{"compound": "alpha-quartz SiO2", "space_group": "P3221", "system": "N substituting for O, 16.7% N", "method": "WC", "theoretical widest gap in the density of states around EF [eV]": 4.258, "theoretical HOMO-LUMO energy gap ΔEHL [eV]": 0.537, "measured": "undoped SiO2 (quartz, P3121): band gap 9.0 eV (approximate)"}
{"compound": "chalcopyrite-type zinc silicon phosphide", "system": "(110) slab, slab thickness = 3.8 Å", "method": "PBE", "ionisation energy [eV]": 5.83}
{"compound": "zircon-type lutetium orthovanadate", "space_group": "I41/amd", "system": "(110) slab, slab thickness = 5.0 Å", "method": "HSE06", "theoretical minimum direct energy gap [eV]": 4.655, "measured": "bulk LuVO4 (I41/amd): band gap 3.87 eV (luminescence excitation spectra)"}
{"compound": "orthorhombic Al2In2P3Sb", "space_group": "Amm2", "method": "PET-OMAD-S (machine-learned potential)", "average volume per atom [Å^3/atom]": 24.8}
{"compound": "trigonal MoS3TeW", "space_group": "P3m1", "system": "bromine-on-sulfur substitution (Br_S) (site 1 of 3), 1 in every 12 substituted", "method": "PBE+D3(BJ)", "cell parameter a [Å]": 3.238, "lattice parameter c [Å]": 12.61, "mean dopant–neighbour distance over the 3 closest atoms [Å]": 2.651, "change in cell volume per atom [%]": 1.527}
{"compound": "tetragonal GeMoSi", "space_group": "I4mm", "system": "(100) slab, slab thickness = 6.6 Å", "method": "PBEsol", "DOS within ~0.2 eV of EF [states/eV per atom]": 0.790}
{"compound": "w-boron nitride", "space_group": "P63mc", "system": "(10-10) slab, slab thickness = 4.4 Å", "method": "PBE0@PBE", "theoretical bandgap [eV]": 6.23, "measured": "bulk BN (phase not stated): band gap 6.4 eV (300 K, indirect)"}
{"compound": "tetragonal Ag4O4W", "space_group": "I4/mmm", "system": "(001) slab, slab thickness = 9.7 Å", "method": "LDA", "surface energy per unit area [J m-2]": 0.36}
{"compound": "Fe5Co4Pd", "space_group": "P4/mmm", "method": "PBEsol", "DOS within ~0.4 eV of EF [states/eV per atom]": 0.860, "near-EF spin polarization [%]": -64.20, "maximum site-projected spin moment [μ_B]": 2.842}
{"compound": "rhombohedral Al2Ga3P5", "space_group": "R3m", "system": "(11-20) slab, slab thickness = 7.8 Å", "method": "PBE", "theoretical minimum direct energy gap [eV]": 1.602}
{"compound": "hcp Re", "space_group": "P63/mmc", "system": "Mo substituting for Re, 1 in 36", "method": "r²SCAN", "remark": "doubtful: it includes the strain energy of another functional's geometry", "substitution energy E_sub [eV]": 0.59}
{"compound": "orthorhombic Al2AsP", "space_group": "Pmn21", "system": "neutral hydrogen interstitial (H_i), 32-atom simulation cell", "method": "PBEsol+D3(BJ)", "remark": "doubtful", "total spin moment per cell [μ_B]": 0.094, "maximum site-projected spin moment [μ_B]": 0.005}
{"compound": "SrCdSbF", "space_group": "P4/nmm", "system": "(100) surface, 6.6 Å film", "method": "PBEsol", "mean nearest-neighbor separation [Å]": 2.589, "film thickness t from the outermost nuclear positions [Å]": 5.110, "smallest interatomic separation [Å]": 2.337}
{"compound": "orthorhombic titanium monoboride (TiB)", "space_group": "Pnma", "system": "(001) slab, slab thickness = 4.5 Å", "method": "PBEsol", "DOS within ~0.2 eV of EF [states/eV per atom]": 1.031}
{"compound": "R8 germanium", "system": "(11-20) slab, 7.5 Å thick hydrogen-passivated film", "method": "LDA", "remark": "doubtful: it includes the strain energy of another functional's geometry", "surface energy referenced to the bulk and molecular H2 [J m-2]": 0.314}
{"compound": "orthorhombic phosphorus (P)", "space_group": "Cmce", "system": "neutral phosphorus interstitial (P_i), 24-atom simulation cell", "method": "PBE+D3(BJ)", "max. displacement of host atoms [Å]": 0.536}